KHClI (space group Pm) by LDA (remark: without LO-TO splitting) => maximum zone-center phonon frequency (no LO-TO splitting) 1519 cm⁻¹
TiAl2Si (space group Cmcm) by PBEsol (remark: without LO-TO splitting) => maximum zone-center phonon frequency (no LO-TO splitting) 428 cm⁻¹
orthorhombic tridymite (SiO2) (space group C222_1), at p = 3 GPa by PBEsol (remark: without LO-TO splitting) => maximum zone-center phonon frequency (no LO-TO splitting) 1246 cm⁻¹; vs experimental value: SiO2 (P42/mnm) at ambient pressure: highest zone-centre phonon = 966.2 cm⁻¹ (Raman)
InGa5As6 (space group P3m1), constrained to the InGa5P6 lattice by PBEsol (remark: without LO-TO splitting) => maximum zone-center phonon frequency (no LO-TO splitting) 311 cm⁻¹
RbCdBiI6 (space group P312), at p = 3 GPa by r2SCAN (remark: without LO-TO splitting) => maximum zone-center phonon frequency (no LO-TO splitting) 142 cm⁻¹
ZnPt2Si2 (space group C2/m) by PBEsol (remark: without LO-TO splitting) => maximum zone-center phonon frequency (no LO-TO splitting) 447 cm⁻¹
Sc2SeI4 (space group I4/mmm) by optB88-vdW (remark: without LO-TO splitting) => maximum zone-center phonon frequency (no LO-TO splitting) 137 cm⁻¹
WPt3In2 (space group P4/mmm) by HSE06 (remark: without LO-TO splitting) => maximum zone-center phonon frequency (no LO-TO splitting) 162 cm⁻¹
SrCP2 (space group R-3m) by PET-OMAD-S (machine-learned potential) (remark: without LO-TO splitting) => maximum zone-center phonon frequency (no LO-TO splitting) 1266 cm⁻¹
CsTiO6I (space group P312), (0001) in-plane biaxial strain of -3%, no out-of-plane cell relaxation by r2SCAN+D3(BJ) (remark: without LO-TO splitting) => maximum zone-center phonon frequency (no LO-TO splitting) 729 cm⁻¹
ordered Sn0.25Ge0.75S (space group Pm), +1.2% equibiaxial strain in (001) by rVV10 (remark: without LO-TO splitting) => maximum zone-center phonon frequency (no LO-TO splitting) 303 cm⁻¹
W3MoS3Se5 (space group P3m1), at 3 GPa by rVV10 (remark: without LO-TO splitting) => maximum zone-center phonon frequency (no LO-TO splitting) 404 cm⁻¹
TaTiFe4 (space group F-43m) by GAM (remark: doubtful; without LO-TO splitting) => maximum zone-center phonon frequency (no LO-TO splitting) 419 cm⁻¹
beta-InSe (space group P6_3/mmc) by r2SCAN+D3(BJ) (remark: without LO-TO splitting) => maximum zone-center phonon frequency (no LO-TO splitting) 228 cm⁻¹; vs experimental value: highest zone-centre phonon = 227 cm⁻¹ (micro-Raman at room temperature)
AlGaSe2 (space group Cm) by r2SCAN+D3(BJ) (remark: without LO-TO splitting) => maximum zone-center phonon frequency (no LO-TO splitting) 417 cm⁻¹
ordered Hg0.75Zn0.25Te (space group Amm2), at p = 2 GPa by vdW-DF3-opt2 (remark: without LO-TO splitting) => maximum zone-center phonon frequency (no LO-TO splitting) 174 cm⁻¹